Computed values

LaSr4 [R-3m] by r2SCAN → volume 50 Å^3/atom
Au1 Sn1 Y1 [P6₃mc, hexagonal] by LDA → volume 22 Å^3/atom; vs experimental value: volume 22.87 Å³/atom (diffraction)
cubic niobium carbide, uniaxial strain ε = +0.75% along [111] by BEEF-vdW → volume 11 Å^3/atom; vs experimental value: unstrained NbC (Fm-3m): volume 11.16 Å³/atom (diffraction)
Li1 Sc1 Se2 [R3̄m, rhombohedral] by mBEEF → volume 21 Å^3/atom
Ge1 Si6 Sn1 [Cm, monoclinic] by r²SCAN+SOC → volume 22 Å^3/atom
rock-salt tantalum monoxide by SevenNet-0 (machine-learned potential) → volume 11 Å^3/atom; vs experimental value: volume 10.81 Å³/atom (diffraction)
In2 S1 Se1 [Pmn2₁, orthorhombic] by PBEsol (remark: doubtful: it relaxed to a cell whose proportions differ from the given one's by over 8%) → volume 24 Å^3/atom
Ag2 Hg1 S1 Si1 Te3 [Cm, monoclinic] by PBEsol+D3(BJ) → volume 27 Å^3/atom